Simulation summary

Ba3Sb2O8 in R-3m
functional: r2SCAN
dE_g/dP: 24.6 meV/GPa
theoretical volumetric deformation potential of the energy gap: -1.71 eV
theoretical a$_{V}$ (lowest direct gap): -1.71 eV
incompressibility K: 69.7 GPa

MgHfIrAl intermetallic in F$\bar{4}$3m, #216
functional: r2SCAN
dE_g/dP: 16.8 meV/GPa
theoretical volumetric deformation potential of the energy gap: -2.65 eV
theoretical a$_{V}$ (lowest direct gap): -2.27 eV
incompressibility K: 157 GPa

cesium iron sulfide Cs$_{3}$FeS$_{3}$ in Cmce, #64
functional: r2SCAN+rVV10
dE_g/dP: -15.7 meV/GPa
theoretical volumetric deformation potential of the energy gap: 0.32 eV
theoretical a$_{V}$ (lowest direct gap): 0.32 eV
logarithmic volume derivative of the magnetic moment: 0.11
incompressibility K: 20.7 GPa

C$_{22}$H$_{28}$MnN$_{4}$O$_{6}$ in P$\bar{1}$, #2
functional: r2SCAN+rVV10
dE_g/dP: -115 meV/GPa
theoretical volumetric deformation potential of the energy gap: 1.84 eV
theoretical a$_{V}$ (lowest direct gap): 1.76 eV
logarithmic volume derivative of the magnetic moment: 0.00
incompressibility K: 16.1 GPa

GaTeBr in Cmc2$_{1}$, #36
functional: r2SCAN+rVV10
dE_g/dP: -25.8 meV/GPa
theoretical volumetric deformation potential of the energy gap: 0.46 eV
theoretical a$_{V}$ (lowest direct gap): -0.80 eV
incompressibility K: 18.0 GPa

C18H14F4N2O2 in P-1
functional: r2SCAN+rVV10
dE_g/dP: 9.4 meV/GPa
theoretical volumetric deformation potential of the energy gap: -0.13 eV
theoretical a$_{V}$ (lowest direct gap): 0.06 eV
incompressibility K: 13.9 GPa

pyroxene-type BiGaO$_{3}$
functional: r2SCAN
dE_g/dP: -1.3 meV/GPa
theoretical volumetric deformation potential of the energy gap: 0.11 eV
theoretical a$_{V}$ (lowest direct gap): -0.55 eV
incompressibility K: 88.8 GPa

Ag$_{3}$VSe$_{2}$S$_{2}$ in Cmm2, #35
functional: r2SCAN+rVV10
dE_g/dP: 25.9 meV/GPa
theoretical volumetric deformation potential of the energy gap: -0.66 eV
theoretical a$_{V}$ (lowest direct gap): -1.42 eV
incompressibility K: 25.3 GPa

TiNiIrAl intermetallic in F$\bar{4}$3m, #216
functional: r2SCAN
dE_g/dP: -1.2 meV/GPa
theoretical volumetric deformation potential of the energy gap: 0.24 eV
theoretical a$_{V}$ (lowest direct gap): 0.27 eV
logarithmic volume derivative of the magnetic moment: 0.84
incompressibility K: 211 GPa

Pt2GeO6 in C2/m
functional: r2SCAN+rVV10
dE_g/dP: 1.2 meV/GPa
theoretical volumetric deformation potential of the energy gap: -0.06 eV
theoretical a$_{V}$ (lowest direct gap): 0.25 eV
incompressibility K: 53.7 GPa

NdPO4 in P21/c
functional: r2SCAN
remark: 4f levels left out
dE_g/dP: 33.0 meV/GPa
theoretical volumetric deformation potential of the energy gap: -4.10 eV
theoretical a$_{V}$ (lowest direct gap): -4.69 eV
incompressibility K: 124 GPa
observed: bulk modulus = 127 GPa (polycrystal)

Na$_{2}$HTeSO$_{5}$F$_{3}$ in P2$_{1}$/c, #14
functional: r2SCAN
dE_g/dP: 23.3 meV/GPa
theoretical volumetric deformation potential of the energy gap: -0.78 eV
theoretical a$_{V}$ (lowest direct gap): -0.74 eV
incompressibility K: 33.5 GPa

silver aluminum selenide AgAlSe$_{2}$ in P$\bar{4}$m2, #115
functional: r2SCAN+rVV10
dE_g/dP: 54.5 meV/GPa
theoretical volumetric deformation potential of the energy gap: -3.42 eV
theoretical a$_{V}$ (lowest direct gap): -3.42 eV
incompressibility K: 62.7 GPa

Ag$_{7}$PS$_{6}$ in P2$_{1}$3, #198
functional: r2SCAN
dE_g/dP: 9.2 meV/GPa
theoretical volumetric deformation potential of the energy gap: -0.45 eV
theoretical a$_{V}$ (lowest direct gap): -0.43 eV
incompressibility K: 49.1 GPa

KH$_{7}$C$_{3}$O$_{3}$ in C2/m, #12
functional: r2SCAN+rVV10
dE_g/dP: 115 meV/GPa
theoretical volumetric deformation potential of the energy gap: -2.61 eV
theoretical a$_{V}$ (lowest direct gap): -3.31 eV
incompressibility K: 22.6 GPa

silver zinc fluoride AgZn$_{2}$F$_{6}$ in C2/m, #12
functional: r2SCAN
dE_g/dP: -10.7 meV/GPa
theoretical volumetric deformation potential of the energy gap: 0.88 eV
theoretical a$_{V}$ (lowest direct gap): 0.58 eV
logarithmic volume derivative of the magnetic moment: -0.05
incompressibility K: 82.8 GPa

HfH$_{2}$Se in R3m, #160
functional: r2SCAN
dE_g/dP: -11.3 meV/GPa
theoretical volumetric deformation potential of the energy gap: 1.29 eV
theoretical a$_{V}$ (lowest direct gap): 1.08 eV
incompressibility K: 114 GPa

C6H16N2O6 in P21
functional: r2SCAN+rVV10
dE_g/dP: -13.8 meV/GPa
theoretical volumetric deformation potential of the energy gap: 0.30 eV
theoretical a$_{V}$ (lowest direct gap): -0.36 eV
incompressibility K: 21.5 GPa

ZnIn$_{3}$AsSe$_{4}$ in P1, #1
functional: r2SCAN+rVV10
dE_g/dP: 28.5 meV/GPa
theoretical volumetric deformation potential of the energy gap: -1.06 eV
theoretical a$_{V}$ (lowest direct gap): -1.06 eV
incompressibility K: 37.3 GPa

cesium iron copper hydride Cs$_{2}$FeCuH$_{6}$ in P$\bar{3}$m1, #164
functional: r2SCAN
dE_g/dP: -13.5 meV/GPa
theoretical volumetric deformation potential of the energy gap: 0.33 eV
theoretical a$_{V}$ (lowest direct gap): 0.55 eV
logarithmic volume derivative of the magnetic moment: 0.29
incompressibility K: 24.2 GPa

MnFe3S4 in P-43m
functional: r2SCAN
dE_g/dP: -23.9 meV/GPa
theoretical volumetric deformation potential of the energy gap: 0.87 eV
theoretical a$_{V}$ (lowest direct gap): 0.87 eV
logarithmic volume derivative of the magnetic moment: 0.41
incompressibility K: 36.5 GPa

Ti$_{3}$O$_{5}$(SeO$_{3}$) in P1, #1
functional: r2SCAN
dE_g/dP: -17.9 meV/GPa
theoretical volumetric deformation potential of the energy gap: 1.36 eV
theoretical a$_{V}$ (lowest direct gap): 1.42 eV
incompressibility K: 75.7 GPa

potassium palladium arsenide K$_{2}$PdAs$_{2}$ in Cmcm, #63
functional: r2SCAN+rVV10
dE_g/dP: -87.4 meV/GPa
theoretical volumetric deformation potential of the energy gap: 2.20 eV
theoretical a$_{V}$ (lowest direct gap): 1.61 eV
incompressibility K: 25.2 GPa

ordered W$_{0.5}$Mo$_{0.5}$Se$_{2}$ in Cmm2, #35
functional: r2SCAN+rVV10
dE_g/dP: -93.7 meV/GPa
theoretical volumetric deformation potential of the energy gap: 3.31 eV
theoretical a$_{V}$ (lowest direct gap): 0.24 eV
incompressibility K: 35.3 GPa

Na2FeCl4 in Pbam
functional: r2SCAN+U
dE_g/dP: -17.7 meV/GPa
theoretical volumetric deformation potential of the energy gap: 0.55 eV
theoretical a$_{V}$ (lowest direct gap): 0.48 eV
logarithmic volume derivative of the magnetic moment: 0.01
incompressibility K: 31.2 GPa

ZnNiOS in P6$_{3}$mc, #186
functional: r2SCAN
dE_g/dP: -5.2 meV/GPa
theoretical volumetric deformation potential of the energy gap: 0.59 eV
theoretical a$_{V}$ (lowest direct gap): 0.58 eV
logarithmic volume derivative of the magnetic moment: 0.16
incompressibility K: 113 GPa

yttrium cobalt rhodium oxide Y$_{2}$CoRhO$_{6}$ in P2$_{1}$/c, #14
functional: r2SCAN+U
dE_g/dP: 6.8 meV/GPa
theoretical volumetric deformation potential of the energy gap: -1.46 eV
theoretical a$_{V}$ (lowest direct gap): -1.46 eV
incompressibility K: 214 GPa

RuO(SO$_{4}$) in C2/c, #15
functional: r2SCAN
dE_g/dP: 1.1 meV/GPa
theoretical volumetric deformation potential of the energy gap: -0.07 eV
theoretical a$_{V}$ (lowest direct gap): 0.36 eV
logarithmic volume derivative of the magnetic moment: 0.34
incompressibility K: 64.9 GPa

LaZrO$_{2}$N in Pnma, #62
functional: r2SCAN
dE_g/dP: -7.9 meV/GPa
theoretical volumetric deformation potential of the energy gap: 1.42 eV
theoretical a$_{V}$ (lowest direct gap): 1.24 eV
incompressibility K: 180 GPa

CsCo(SO4)2 in P-1
functional: r2SCAN+U
dE_g/dP: -4.7 meV/GPa
theoretical volumetric deformation potential of the energy gap: 0.14 eV
theoretical a$_{V}$ (lowest direct gap): 0.16 eV
logarithmic volume derivative of the magnetic moment: -0.02
incompressibility K: 29.2 GPa

CaCuCo2F8 in Cmmm, orthorhombic
functional: r2SCAN+U
dE_g/dP: -31.9 meV/GPa
theoretical volumetric deformation potential of the energy gap: 2.85 eV
theoretical a$_{V}$ (lowest direct gap): 2.85 eV
logarithmic volume derivative of the magnetic moment: 0.06
incompressibility K: 89.5 GPa

Sr2AuF6 in Cmce
functional: r2SCAN
dE_g/dP: 3.1 meV/GPa
theoretical volumetric deformation potential of the energy gap: -0.21 eV
theoretical a$_{V}$ (lowest direct gap): -0.27 eV
logarithmic volume derivative of the magnetic moment: 0.05
incompressibility K: 68.9 GPa